formula	space group	case	method	result	observed
Ba2CaZn3O3S3	R3	-1.5% equibiaxial strain in (0001)	DD-r²SCANH	calculated smallest direct gap 4.606 eV	-
CsSnF2Br	Cm	uniaxially strained by +1.5% along [010]	DD-PBE0	calculated smallest direct gap 5.126 eV	-
Mg3BN3	P4/mmm	+2% biaxial strain in the (001) plane	TPSSh	calculated smallest direct gap 0.936 eV	-
AsNO	Cc	-	r²SCAN	calculated smallest direct gap 3.755 eV	-
Sr4SSe3	Pmmm	-	HSE06	calculated smallest direct gap 3.163 eV	-
BS	P-3m1	-	PBEsol+D3(BJ)	calculated smallest direct gap 2.966 eV	-
wurtzite ZnTe	-	-	GW (G0W0 from r²SCAN)	calculated smallest direct gap 2.525 eV	ZnTe (P63mc): band gap = 2.3 eV (nanostructure, micro-photoluminescence of single nanowires at room temperature)
TiO2	Pmn21	on the lattice of HfO2	LDA	calculated smallest direct gap 2.056 eV	unstrained TiO2 (anatase, I41/amd): smallest direct gap = 3.98 eV (experiment quoted from earlier work)
Mg2ZnAs2	P3m1	-	N12-SX	calculated smallest direct gap 1.431 eV	-
BaS3	Aea2	uniaxially strained by +1.2% along [010]	DD-PBE0+SOC	calculated smallest direct gap 2.653 eV	BaS3 (P-421m): optical gap = 2.6 eV (give or take 0.1, at room temperature, from a Tauc plot of transmittance, on a polycrystalline film)
CsRbBi2S4	C2	-	rev-vdW-DF2	calculated smallest direct gap 1.775 eV	-
Al2Ga2SbAs3	Pmm2	-	HSE06	calculated smallest direct gap 1.340 eV	-
wurtzite MgSe	P63mc	+2% biaxial strain in the (0001) plane, other dimensions held	RS-DDH	calculated smallest direct gap 3.987 eV	unstrained MgSe (zincblende, F-43m): band gap = 4.0 eV
Ge3Si	P-6m2	-	HISS+SOC	calculated smallest direct gap 1.160 eV	-
alpha-KrF2	-	P = 8 GPa	HSE06+D3	calculated smallest direct gap 5.237 eV	-
InGa5Sb6	P3m1	-	HSE06	calculated smallest direct gap 0.409 eV; hole mass (harmonic mean over directions) 0.092 m_e	-